DFT results

compound	space group	expt.	functional	mean atomic volume [Å3/atom]
LiF	Fm-3m	volume 8.17 Å³/atom (diffraction)	SevenNet-0 (machine-learned potential)	8.5
Bi4Te3Se3	R-3m	-	PBE+D3(BJ)	30.8
CrTaTe4	Pmn2_1, orthorhombic	-	rev-vdW-DF2	26.6
Hg2Te3Zn	Imm2, orthorhombic	-	PBE	34.3
AgAu4In5	Pm, monoclinic	-	LDA	20.5
LaO3Y	P2_1/m, monoclinic	-	PBEsol	14.6
NiWO4	P2/c	volume 10.65 Å³/atom (diffraction)	SevenNet-0 (machine-learned potential)	11.2
AlBiInSb	Pmm2, orthorhombic	-	PBE+D3(BJ)	26.9
MoTaW	Fmm2, orthorhombic	-	LDA	15.9
zinc-blende CuCl	F-43m	volume 19.90 Å³/atom (diffraction)	revPBE	20.9
GaO4Ta	I4_1/amd, tetragonal	-	PBEsol	11.0
MoTi	Cmmm, orthorhombic	-	LDA	15.0
ordered RbSn2Cl2.5Br2.5	Cm, monoclinic	-	PET-OMat-S (machine-learned potential)	33.9
InN5Sc3Y	Cm, monoclinic	-	PET-MAD-S 1.6 (machine-learned potential)	12.3
cubic SrSnO3	Pm-3m	SrSnO3 (Pnma): volume 13.13 Å³/atom (diffraction)	PET-MAD-S 1.6 (machine-learned potential)	13.4
AlMoW2	Imm2, orthorhombic	-	PBE	15.7
Ga3O6Sc	R3, rhombohedral	-	SevenNet-l3i5 (machine-learned potential)	10.5
NaCl-type InP	-	InP (F-43m): volume 25.41 Å³/atom (diffraction)	MACE-MPA-0 (machine-learned potential)	21.1
GeSi3	R3m	-	GFN1-xTB (tight binding)	22.5
MoSSe	P6_3mc, hexagonal	-	LDA	18.1
HfTiMo2Si4	C2/m	-	r²SCAN	15.3
TiW	Cmmm	-	PET-MAD-S 1.6 (machine-learned potential)	16.1
Al3AsGa2InP5	Cm, monoclinic	-	PBEsol	21.5
baddeleyite-type NbNO	P21/c	volume 10.65 Å³/atom (diffraction)	PBEsol	10.5